First-principles data

## MgTe (P42/mnm), +0.5% uniaxial strain along [100]
HSE06 results
c-axis lattice parameter: 4.624 Å
volumetric mass density: 3.586 g cm⁻³
average nearest-neighbour interatomic distance: 2.780 Å
shortest Mg–neighbor distance in the first coordination shell: 2.780 Å
maximum distance from Mg to its first-shell neighbors: 2.815 Å
mean transverse strain ε_trans: -0.244 %
lab value: unstrained MgTe (wurtzite, P63mc): density 3.86 g/cm³ (calculated (X-ray) density)

## rhombohedral NbKO3 (#160), -2% biaxial strain parallel to (10-10)
PBEsol results
c-axis lattice parameter: 6.805 Å
volumetric mass density: 4.758 g cm⁻³
average nearest-neighbour interatomic distance: 2.069 Å
shortest O–neighbor distance in the first coordination shell: 1.864 Å
maximum distance from O to its first-shell neighbors: 2.191 Å
strain perpendicular to the (10-10) plane: 1.998 %
lab value: unstrained NbKO3 (Amm2): density 4.59 g/cm³ (298 K)

## potassium lithium niobium sulfide (KLiNb2S6) (#146), +1% biaxial strain parallel to (10-10)
r2SCAN results
c-axis lattice parameter: 23.47 Å
volumetric mass density: 2.675 g cm⁻³
average nearest-neighbour interatomic distance: 2.447 Å
shortest K–neighbor distance in the first coordination shell: 3.258 Å
maximum distance from K to its first-shell neighbors: 3.282 Å
strain perpendicular to the (10-10) plane: -0.409 %

## magnesium aluminum oxide (MgAl2O4) (#160), -3.6% [11-20] uniaxial strain
HSE06 results
c-axis lattice parameter: 56.28 Å
volumetric mass density: 3.655 g cm⁻³
average nearest-neighbour interatomic distance: 1.880 Å
shortest Al–neighbor distance in the first coordination shell: 1.791 Å
maximum distance from Al to its first-shell neighbors: 2.073 Å
mean transverse strain ε_trans: 0.925 %
lab value: unstrained MgAl2O4 (spinel, Fd-3m): density 3.58 g/cm³ (transparent ceramic)

## Ga2Se2Te (#109), -1% biaxial strain parallel to (100)
HSE06 results
c-axis lattice parameter: 10.77 Å
volumetric mass density: 4.879 g cm⁻³
average nearest-neighbour interatomic distance: 2.449 Å
shortest Ga–neighbor distance in the first coordination shell: 2.420 Å
maximum distance from Ga to its first-shell neighbors: 2.570 Å
strain perpendicular to the (100) plane: 0.434 %
lab value: unstrained Ga2Se2Te (I41md): a = 7.261, c = 10.72 Å (diffraction)

## Mo3NbSe2Te6 (#156)
r²SCAN+rVV10 results
remark: doubtful: two programs disagree under rev-vdW-DF2
c-axis lattice parameter: 27.70 Å

## Co3Sn2S2 (R-3m), -1% biaxial strain in the (10-10) plane
PBEsol results
c-axis lattice parameter: 12.85 Å
volumetric mass density: 7.667 g cm⁻³
average nearest-neighbour interatomic distance: 2.271 Å
shortest Sn–neighbor distance in the first coordination shell: 2.619 Å
maximum distance from Sn to its first-shell neighbors: 2.795 Å
strain perpendicular to the (10-10) plane: 0.801 %
lab value: unstrained Co3Sn2S2 (rhombohedral, R-3m): c = 13.19 Å (300 K), density 7.23 g/cm³ (calculated from lattice parameters)

## C4H5N3O5 (#2), +1.5% biaxial strain parallel to (001)
HSE06+D3 results
remark: doubtful: two programs disagree under rVV10
c-axis lattice parameter: 8.133 Å
lab value: C4H5N3O5 (P-1): a = 6.302, b = 6.923, c = 8.233 Å (single crystal, 170 K, single-crystal X-ray diffraction, on the paper's own axes)

## rubidium yttrium indium bromide (RbYIn2Br6) (#146), -0.8% biaxial strain parallel to (10-10)
HSE06 results
c-axis lattice parameter: 20.95 Å
volumetric mass density: 3.598 g cm⁻³
average nearest-neighbour interatomic distance: 2.951 Å
shortest In–neighbor distance in the first coordination shell: 3.246 Å
maximum distance from In to its first-shell neighbors: 3.491 Å

## W2MnPtNi2 (P4mm), -0.8% biaxial strain in the (100) plane
PBEsol results
c-axis lattice parameter: 11.14 Å
volumetric mass density: 15.62 g cm⁻³
average nearest-neighbour interatomic distance: 2.598 Å
shortest Ni–neighbor distance in the first coordination shell: 2.582 Å
maximum distance from Ni to its first-shell neighbors: 2.666 Å
strain perpendicular to the (100) plane: 0.572 %

## holmium indium selenide (HoInSe2) (#166)
PBEsol results
remark: doubtful
c-axis lattice parameter: 22.14 Å

## zircon-type VBiO4, -0.8% biaxial strain parallel to (100)
HSE06 results
c-axis lattice parameter: 6.368 Å
volumetric mass density: 6.335 g cm⁻³
average nearest-neighbour interatomic distance: 1.813 Å
shortest V–neighbor distance in the first coordination shell: 1.701 Å
maximum distance from V to its first-shell neighbors: 1.702 Å
strain perpendicular to the (100) plane: 0.571 %
lab value: unstrained VBiO4 (dreyerite, I41/amd): density 6.25 g/cm³ (X-ray); unstrained VBiO4 (dreyerite, zircon type, I41/amd): a = 7.303, c = 6.458 Å

## Ba-In compound BaIn2 (#191)
PBEsol results
remark: doubtful
c-axis lattice parameter: 4.266 Å

## Nb-W-Ga compound Nb3W3Ga2 (#155), +0.5% biaxial strain parallel to (11-20)
r2SCAN results
c-axis lattice parameter: 8.765 Å
volumetric mass density: 12.37 g cm⁻³
average nearest-neighbour interatomic distance: 2.604 Å
shortest W–neighbor distance in the first coordination shell: 2.528 Å
maximum distance from W to its first-shell neighbors: 3.152 Å

## CaTcF6 (R-3), -3% biaxial strain in the (0001) plane
PBEsol results
remark: doubtful: the cell's symmetry or starting geometry may have kept it from a lower structure
c-axis lattice parameter: 15.06 Å
volumetric mass density: 2.957 g cm⁻³
average nearest-neighbour interatomic distance: 1.960 Å
shortest Tc–neighbor distance in the first coordination shell: 1.923 Å
maximum distance from Tc to its first-shell neighbors: 1.923 Å
strain perpendicular to the (0001) plane: 4.546 %

## ordered In0.5Al0.5Se (#166)
r2SCAN results
remark: doubtful: two programs disagree under PBEsol
c-axis lattice parameter: 23.21 Å

## InGeP (#186)
PBEsol results
remark: doubtful
c-axis lattice parameter: 10.91 Å
shortest In–neighbor distance in the first coordination shell: 2.879 Å

## La8P3NS3 (#166), +1% biaxial strain parallel to (10-10)
PBEsol results
c-axis lattice parameter: 20.26 Å
volumetric mass density: 5.456 g cm⁻³
average nearest-neighbour interatomic distance: 2.796 Å
shortest S–neighbor distance in the first coordination shell: 2.925 Å
maximum distance from S to its first-shell neighbors: 2.959 Å
strain perpendicular to the (10-10) plane: -0.961 %

## WCo2Al3 (P4/mmm)
r2SCAN results
remark: doubtful
c-axis lattice parameter: 9.822 Å